{"formula": "δ-AuSn", "sg": "P63/mmc", "xc": "GGA-PBEsol", "DOS near EF (about ±0.2 eV) [states/eV per atom]": 0.334, "average Fermi velocity [10⁵ m/s]": 11.32}
{"formula": "zinc-blende SiGe", "xc": "GGA-PBE", "arithmetic mean of the Voigt and Reuss shear moduli [GPa]": 55.98, "Young's modulus E in the Hill approximation [GPa]": 134.1, "Voigt-Reuss-Hill Poisson ratio ν_VRH": 0.197, "longitudinal sound speed in the polycrystalline material [km s⁻¹]": 6.243, "polycrystalline transverse sound velocity [km s⁻¹]": 3.833, "Debye temperature from elastic constants [K]": 449.9}
{"formula": "ZnCdGe2O6", "sg": "R3", "xc": "MACE-MPA-0 (machine-learned potential)", "atomic volume [A^3/atom]": 11}
{"formula": "α-SnSe", "sg": "Pnma", "case": "sheet, 2 monolayers", "xc": "rev-vdW-DF2", "valence band maximum below the vacuum level [eV]": 4.6, "lab value": "SnSe (orthorhombic (GeS-type, Pnma)): ionisation energy 4.92 eV ((100) face, XPS secondary cut-off)"}
{"formula": "Pd2Si (palladium silicide)", "sg": "P-62m", "case": "Al incorporated on the Si sublattice (site 2 of 2), x_Al = 16.7%", "xc": "LDA", "DOS near EF (about ±0.4 eV) [states/eV per atom]": 0.296}
{"formula": "Lu4SO5", "sg": "C2", "xc": "GGA-PBEsol", "mean electronic dielectric constant ε∞": 4.826, "directionally averaged long-wavelength refractive index": 2.197}
{"formula": "chalcopyrite MgSiAs2", "sg": "I-42d", "case": "(110) surface, 6.3 Å film", "xc": "PET-OMAD-S (machine-learned potential)", "surface formation energy [J/m²]": 0.7}
{"formula": "Bi5SbTe6", "sg": "P3m1", "case": "neutral Bi vacancy (site 2 of 5), supercell size: 36 atoms", "xc": "revPBE+D3(BJ)", "remark": "doubtful: the moment doesn't fit the electron count, so bands are partly filled on this k-mesh", "total magnetization of the cell [μB]": 0.768, "largest local magnetic moment (spin contribution) [μB]": 0.078}
{"formula": "L10 CuNi(110) slab", "case": "6.9 Å thin film", "xc": "r²SCAN", "remark": "doubtful", "DOS near EF (about ±0.2 eV) [states/eV per atom]": 1.198}
{"formula": "WMoGe2", "case": "(10-10) film, about 8 Å thick, with P for the outermost Ge", "xc": "r²SCAN", "work function [eV]": 4.7}
{"formula": "W2CO(11-20) slab", "sg": "P3m1", "case": "4.4 Å thin film", "xc": "GGA-PBE", "work function [eV]": 3.5}
{"formula": "SnGeO4(100) slab", "sg": "P-421m", "case": "4.7 Å thin film", "xc": "PBE0@PBE", "valence band maximum below the vacuum level [eV]": 9.7}
{"formula": "MnPtS4 (manganese platinum sulfide)", "case": "sheet", "xc": "GGA-PBE", "heat of formation [eV atom⁻¹]": -0.4}
{"formula": "Au(001) slab", "case": "4.1 Å thin film", "xc": "GGA-PBEsol", "avg. NN distance rNN [Å]": 2.843, "z_max − z_min of the slab's atomic positions [Å]": 1.981, "shortest interatomic distance d_min [Å]": 2.843}
{"formula": "TiAl2 intermetallic", "case": "(001) film, ~12 Å thick, outermost Al replaced by Si", "xc": "WC", "DOS(EF) [states/eV per atom]": 0.554}
{"formula": "GeSb2Te4", "sg": "R3m", "xc": "rVV10", "heat of formation [eV atom⁻¹]": -0.1, "lab value": "GeSb2Te4 (layered tetradymite-like, R-3m): formation enthalpy -79.14 kJ/mol (298 K, silver-saturated, extrapolated from 455-505 K, EMF of galvanic cells)"}
{"formula": "Ga2Co6NbHfTa2", "sg": "P3m1", "xc": "GGA-PBEsol", "computed band gap [eV]": 0.0}
{"formula": "Ga4Al2P3As3", "sg": "P1", "xc": "GFN1-xTB (tight binding)", "longitudinal sound speed in the polycrystalline material [km s⁻¹]": 5.055, "polycrystalline transverse sound velocity [km s⁻¹]": 2.819, "Debye temperature from elastic constants [K]": 330.8}
{"formula": "TaSiAs(100) slab", "sg": "P4/nmm", "case": "7.0 Å thin film", "xc": "PET-OMAD-S (machine-learned potential)", "surface formation energy [J/m²]": 2.1}
{"formula": "Ti2SnN3Br", "sg": "P4/mmm", "case": "neutral N vacancy (6-fold site), 28-atom cell, from the pure elements", "xc": "PET-MAD-S 1.6 (machine-learned potential)", "defect formation enthalpy ΔHf [eV]": 1.9}
{"formula": "C49 TiSi2", "case": "Sb incorporated on the Si sublattice (12-fold site), x_Sb = 12.5%", "xc": "LAK", "DOS near EF (about ±0.4 eV) [states/eV per atom]": 0.404}
{"formula": "fluorite CaF2", "xc": "GGA-PBE", "a [Å]": 5.511, "density ρ [g cm⁻³]": 3.098, "avg. NN distance rNN [Å]": 2.386, "mean Ca–neighbor distance (8 nearest neighbors) [Å]": 2.386, "lab value": "a = 5.463 Å (fluorite type), density 3.18 g/cm³ (natural)"}
{"formula": "Al3In2P4As", "sg": "Cm", "case": "Cd incorporated on the In sublattice, 1 in every 6 substituted", "xc": "GGA-PBEsol", "substitution energy [eV]": 1.0}
{"formula": "ScGaAl2O6 (scandium gallium aluminum oxide)", "sg": "R3", "case": "neutral Sc vacancy, supercell size: 40 atoms", "xc": "GGA-PBE", "mean outward displacement of first-shell atoms from the defect site [Å]": 0.119, "maximum host-atom displacement [Å]": 0.249}
{"formula": "FeCo2Pt", "sg": "Pmmm", "case": "(110) surface, 6.3 Å film", "xc": "GGA-PBE", "DOS near EF (about ±0.2 eV) [states/eV per atom]": 1.093, "near-EF spin polarization [%]": -71.76, "largest local magnetic moment (spin contribution) [μB]": 2.917}
{"formula": "HfPtSi", "sg": "F-43m", "case": "neutral Si interstitial, 24-atom cell, from the pure elements", "xc": "GGA-PBEsol", "remark": "doubtful: it includes the strain energy of another functional's geometry", "defect formation enthalpy ΔHf [eV]": 2.9}
{"formula": "Ba2CuO3 (barium copper oxide)", "sg": "Immm", "case": "(001)-oriented surface, 12.9 Å thin film", "xc": "PBEsol+U", "work function [eV]": 1.7}
{"formula": "InGaAlAs3 (indium gallium aluminum arsenide)", "sg": "P3m1", "xc": "MACE-MPA-0+D3(BJ) (machine-learned potential)", "remark": "without LO-TO splitting", "highest Γ-point phonon frequency [cm-1]": 347}
{"formula": "ScGaO3 (scandium gallium oxide)", "sg": "Pnma", "case": "(001)-oriented surface, 10.0 Å thin film", "xc": "HSEsol", "EA [eV]": 3.1}
{"formula": "TiFe", "sg": "Pm-3m", "xc": "MACE-MPA-0 (machine-learned potential)", "atomic volume [A^3/atom]": 13, "lab value": "volume 13.18 Å³/atom (diffraction)"}
{"formula": "low cristobalite (SiO2)", "case": "(001)-oriented surface, 8.8 Å thin film", "xc": "HSE06@PBE", "computed band gap [eV]": 5.6, "lab value": "bulk SiO2 (phase not stated): band gap 9.0 eV (indirect)"}
{"formula": "L21 Co2MnSi", "xc": "r²SCAN", "DOS near EF (about ±0.4 eV) [states/eV per atom]": 0.269, "near-EF spin polarization [%]": 95.76, "largest local magnetic moment (spin contribution) [μB]": 3.023, "lab value": "ordered moment 3.57 μB (Heusler, for Mn)"}